formula & space group & case & theory & remark & calculated minimum direct band gap [eV] & observed \\
\hline
chalcopyrite CuInSe2 & - & - & r2SCAN+D4 & doubtful: the gap is so narrow that the bands may be crossed or inverted & 0.063 & band gap 1.04 eV (chalcopyrite, single crystal, 300 K, spectroscopic ellipsometry) \\
Ti3SiO8 & C2/m, No. 12 & (001) biaxial strain, ε = +2% & HSEsol & - & 2.806 & - \\